{"formula": "Yb3PbC", "sg": "Pm-3m, no. 221", "xc": "BEEF-vdW", "D(E) averaged from about 0.2 eV below to about 0.2 eV above EF [states/eV per atom]": 1.565}
{"formula": "HfTi3O8", "sg": "C222", "xc": "DFT-PBEsol", "electron effective mass m* [m0]": 0.66}
{"formula": "Sn2Zn3Se3Te2", "sg": "R-3m", "xc": "DFT-HSE06", "remark": "doubtful: it includes the strain energy of another functional's geometry", "E_form [eV/atom]": -0.37}
{"formula": "ordered PbS0.6Se0.2Te0.2", "sg": "R3m, no. 160", "xc": "DFT-PBEsol", "calculated electronic band gap [eV]": 0.28}
{"formula": "MgSn2As2", "sg": "Cmc2_1, no. 36", "case": "-1% axial strain in the [100] direction", "xc": "DFT-PBEsol", "a-axis length [angstrom]": 4.372, "unit-cell edge length b [angstrom]": 16.29, "cell parameter along the c axis [angstrom]": 6.707, "D_calc [g/cm³]": 5.721, "mean nearest-neighbour distance [angstrom]": 2.775, "smallest first-neighbour distance of arsenic [angstrom]": 2.690}
{"formula": "Sr2AuCd3", "sg": "Imm2, no. 44", "xc": "MACE-MPA-0 (machine-learned potential)", "E_form [eV/atom]": -0.44}
{"formula": "NiCu15", "sg": "P-6m2, no. 187", "xc": "DFT-r2SCAN", "atomic volume [Å^3/atom]": 11.4}
{"formula": "B2 yttrium antimonide", "xc": "PET-OMat-S (machine-learned potential)", "E_form [eV/atom]": -0.82, "experiment": "YSb (Fm-3m): formation enthalpy -249.3 kJ/mol (powder, high-temperature direct synthesis calorimetry)"}
{"formula": "ScB4As5", "sg": "I-4, no. 82", "xc": "GFN1-xTB (tight binding)", "lowest zone-centre optic mode frequency (negative when imaginary) [cm⁻¹]": 107.0}
{"formula": "Mn4N", "sg": "Pm-3m", "case": "-1.6% uniaxial strain along [111]", "xc": "DFT-HSE06", "D(E) averaged from about 0.2 eV below to about 0.2 eV above EF [states/eV per atom]": 0.510, "spin polarization P close to the Fermi level [%]": -82.48, "highest spin moment of any atom [μ_B]": 4.179, "experiment": "unstrained Mn4N (Pm-3m): ordered moment 3.8 μB (for Mn, 1a site)"}
{"formula": "corundum-type Mg4Ta2O9", "sg": "P-3c1", "case": "-2% biaxial strain in the (11-20) plane", "xc": "rev-vdW-DF2", "calculated electronic band gap [eV]": 4.17}
{"formula": "Ca4BiTe2Br", "sg": "Cccm, no. 66", "xc": "DFT-r2SCAN", "atomic volume [Å^3/atom]": 32.4}